- GaSe, 2D sheet: r²SCAN+D3(BJ) electron affinity 3.5 eV
- CuCl2, 2D sheet, +3% uniaxial strain in its plane, at right angles to a shortest lattice vector: WC computed band gap 0.0 eV
- ScPb2TaO6 (space group Pmm2): HSEsol computed band gap 3.6 eV
- Ba2InNbO6 (space group P4/mmm), +2% biaxial strain in the (001) plane: SevenNet-l3i5 (machine-learned potential) lowest optical phonon at the zone centre (negative if imaginary) -281.2 cm⁻¹
- MnFeCoNi5 (space group Pmm2), +3.6% biaxial strain in the (001) plane, other dimensions held: PET-OMat-S (machine-learned potential) energy relative to the unstrained cell 32.17 meV/atom, mean in-plane stress, positive in tension 11.85 GPa
- Sc4In2GaAlN8 (space group Cm): DFT-LDA (remark: doubtful) hole mass (harmonic mean over directions) 0.575 m_e
- GeTiO4 (space group F-43m): DFT (PBEsol) density 2.256 g/cm³, mean distance to the nearest neighbour 1.748 Å, lattice constant a 8.160 Å, mean distance from the Ti site to its 4 nearest neighbours 1.795 Å
- Au (space group Fm-3m): DFT (PBE) density of states within about 0.2 eV of the Fermi level 0.291 states/eV per atom, mean Fermi velocity 13.29 10⁵ m/s, shear modulus (Hill average) 18.62 GPa, Young's modulus (Hill average) 53.49 GPa, elastic constant C11 154.9 GPa, elastic constant C12 133.0 GPa; vs lab value: shear modulus = 28 GPa (hard), Young's modulus = 80 GPa (fcc, 293 K), C11 = 186 GPa (fcc, single crystal, 298 K), C12 = 157 GPa (single crystal, 298 K, adiabatic)
- EuCo2Al9 (space group P6/mmm), +1.5% uniaxial strain along [1-100]: DFT (PBE) lattice constant a 7.957 Å, lattice constant c 3.866 Å, density 4.056 g/cm³, mean distance to the nearest neighbour 2.514 Å, shortest distance from Eu to its first shell of neighbours 3.482 Å, longest distance from Eu to its first shell of neighbours 3.978 Å; vs lab value: unstrained EuCo2Al9 (P6/mmm): a = 7.865, c = 3.898 Å (293 K, diffraction)
- half-Heusler LaPtBi (space group F-43m): RPBE lowest optical phonon at the zone centre (negative if imaginary) 75.65 cm⁻¹
- Sn2PtS4Se2 (space group P-3m1): DFT-LDA computed smallest direct gap 1.117 eV
- Pt2CuAl (space group P4/mmm), +1.5% uniaxial strain along [110]: DFT-LDA computed band gap 0.0 eV
- Cu2SnS3 (space group Cc): PW91 volume 21 Å³/atom; vs lab value: volume = 20.06 Å³/atom (293 K, diffraction)
- MnMoP2 (space group P-3m1): DFT (PBEsol) volume 13 Å³/atom
- Se (space group P3121), +2% uniaxial strain along [11-20]: DFT (PBE) mean electron effective mass 0.11 m_e
- wurtzite AlN (space group P63mc), +2.25% shear strain between [0001] and [1-100]: DFT-LDA computed band gap 4.2 eV; vs lab value: unstrained AlN (2H, P63mc): band gap = 6.2 eV (direct)
- CdHgBe2S4 (space group P3m1): MACE-MPA-0 (machine-learned potential) volume 20 Å³/atom
- SnHfO4 (space group P21/c): DFT (PBE) formation energy -2.6 eV/atom
- Cd2SSe (space group P3m1): DFT (r2SCAN) (remark: without LO-TO splitting) highest zone-center phonon frequency 261 cm-1
- Mn2FeNi9 (space group Cmmm): DFT (PBE) computed band gap 0.0 eV
- ZnGeN2 (space group R3m): PBE+D3(BJ) bulk modulus 155 GPa
- Co2InSb (space group P21), -1.5% uniaxial strain along [001]: DFT (PBEsol) energy relative to the unstrained cell 1.534 meV/atom, uniaxial stress, positive in tension -2.152 GPa
- NaCrO2 (space group C2/m): r²SCANh largest spin moment on one atom 2.476 μB
- Y2MnSbO7 (space group Imma): PBE+U largest spin moment on one atom 3.910 μB
- ScAlN2 (space group P3m1), +1.5% biaxial strain in the (0001) plane: DFT (PBE) lattice constant a 3.391 Å, lattice constant c 5.090 Å, density 3.275 g/cm³, mean distance to the nearest neighbour 1.960 Å, shortest distance from Al to its first shell of neighbours 1.894 Å, longest distance from Al to its first shell of neighbours 2.011 Å
- MnSe (space group P63/mmc): DFT (r2SCAN) largest spin moment on one atom 4.218 μB
- Sr2TiVTe6 (space group P-3m1): DFT (PBEsol) formation energy -0.8 eV/atom
- Sn5Ge3O8 (space group P4mm), P4mm order with 33% unlike pairs: rVV10 energy relative to the Cm order 4.190 meV/atom
- RhAuPb4 (space group I422), -1% biaxial strain in the (001) plane: DFT (PBE) lattice constant a 7.043 Å, lattice constant c 5.916 Å, density 12.78 g/cm³, mean distance to the nearest neighbour 3.005 Å, shortest distance from Pb to its first shell of neighbours 3.029 Å, longest distance from Pb to its first shell of neighbours 3.738 Å
- orthorhombic LaTaO4: DFT (PBE) longest distance from O to its first shell of neighbours 2.095 Å
- Hf8C3N3 (space group C2/m), +1% biaxial strain in the (001) plane: optB88-vdW density of states within about 0.4 eV of the Fermi level 0.439 states/eV per atom
- Ta2Al3C4 (space group P63/mmc): DFT-LDA (remark: doubtful: it includes the strain energy of another functional's geometry) formation energy -0.3 eV/atom